{"compound": "K4P2PdS8", "space_group": "P-1, #2", "method": "MACE-MPA-0+D3(BJ) (machine-learned potential)", "ΔHf [eV per atom]": -0.95}
{"compound": "AsBiLa3Sb", "space_group": "C2/c, #15", "system": "pressure: 0.5 GPa", "method": "HSE06", "V/N [Å³ per atom]": 33.3}
{"compound": "As2CaCdRb2", "space_group": "P-4m2, #115", "method": "PET-MAD-S 1.6 (machine-learned potential)", "ΔHf [eV per atom]": -0.84}
{"compound": "ordered Cd0.5Zn0.5S0.5Se0.5", "space_group": "P3m1, #156", "experiment": "Cd0.5Zn0.5S0.5Se0.5 (wurtzite, P63mc): band gap 2.45 eV (film, 300 K, optical transmission)", "method": "DSH", "calculated VBM–CBM gap [eV]": 2.32}